L12 Pt3Mn in Pm-3m by PET-OMat-S (machine-learned potential) -> atomic volume 15 Å^3/atom [observed: volume 14.83 Å³/atom (diffraction)]
cubic SnSi3Ge4 in P-43m, under biaxial strain of -2.25% in the (111) plane by CHGNet 0.3.0 (machine-learned potential) -> atomic volume 24 Å^3/atom